First-principles data

formula & space group & case & method & result & lab value \\
\hline
zinc-blende CdTe & F-43m & - & DD-r²SCANH with spin-orbit coupling & theoretical energy band gap 1.50 eV & band gap 1.44 eV (cubic, direct) \\
Mo2TaO6 & P4_2/mnm, #136 & - & r²SCAN & compression modulus 233 GPa & - \\
BiTa2Ti & P4/nmm, #129 & - & r²SCAN & shear modulus 24 GPa; Young's modulus 63 GPa & - \\
Pb2Na2TeSe2 & R-3m, #166 & - & r²SCAN & compression modulus 38 GPa & - \\
CsPtIr2Te6 & P-31m & - & r²SCAN+rVV10 & net magnetization 0.00 μB per atom & - \\
RhLa4Te3 & P2/c, #13 & - & r²SCAN+rVV10 & shear modulus 24 GPa; Young's modulus 61 GPa & - \\
NbO2(100) surface & P2_1/c, #14 & - & r²SCAN & specific surface energy 1.21 J m-2 & - \\
Ta2Ca4O9 & P-3c1, #165 & - & a hybrid's calculation of manganese's light (HSE06 ΔSCF on r²SCAN+U's structure, scaled to measurement) & photon energy of Mn(II) emission 2.01 eV & - \\
Cd3Sn2TeI6Br2 & P-3m1 & interstitial H & the study of a defect (r²SCAN+rVV10, against HSE06's band edges) & E_form (mid-gap Fermi level, growth conditions favoring the defect) 1.50 eV & - \\
W2BiS4Cl3(0001) surface & P312, #149 & - & r²SCAN & specific surface energy 0.02 J m-2 & - \\
Cd3Pt5 & Cmmm, #65 & - & r²SCAN & formation enthalpy -0.32 eV per atom & - \\
Ga3CuLa2 & P6/mmm, #191 & - & r²SCAN & theoretical density 6.55 g/cm3; decomposition energy (negative if stable) 25 meV/atom; E_coh 4.02 eV per atom; electronic DOS g(EF) 0.62 per eV per atom & - \\
ordered HgIn0.5GaAl0.5S4 & C2/m, #12 & - & HSE06+D3 & net magnetization 0.00 μB per atom & - \\
RhGeTe & P21/c & - & r²SCAN+rVV10 & compression modulus 122 GPa & - \\
LaK2Sb3O10 & P23, #195 & - & HSE06 & theoretical lowest direct bandgap 2.57 eV & - \\
Sn4Zr9C6 & R-3m, #166 & - & r²SCAN & formation enthalpy -0.87 eV per atom & - \\
LiCa2Mg2AlN4 & C2/m & - & DD-r²SCANH & difference between the lowest direct and fundamental band gaps (E_dir − Eg) in DD-r2SCANH 0.07 eV & - \\
Ti13Zn6O32 & R3, #146 & - & r²SCANh & cell volume per atom 11.5 A^3/atom & - \\
V2Ti3MgSi2O16 & C2/m, #12 & - & HSE06 & theoretical energy band gap 3.77 eV & - \\
MgSiN2 & Pmc21 & - & r²SCAN & shear modulus 97 GPa; Young's modulus 247 GPa & MgSiN2 (Pna21): shear modulus 113 GPa (powder), Young's modulus 281 GPa (ceramic) \\
Sn2ClF5 & P1, #1 & - & r²SCAN+rVV10 & compression modulus 23 GPa & - \\
Lu6PtI10 & P-1 & - & HSE06 & theoretical energy band gap 1.43 eV & - \\
Ta3AsS6 & P6_3/mcm, #193 & - & PBEsol & cell volume per atom 18.4 A^3/atom & - \\
Bi3Pt3K2 & P6_3/mcm, #193 & - & PBEsol & cell volume per atom 34.7 A^3/atom & - \\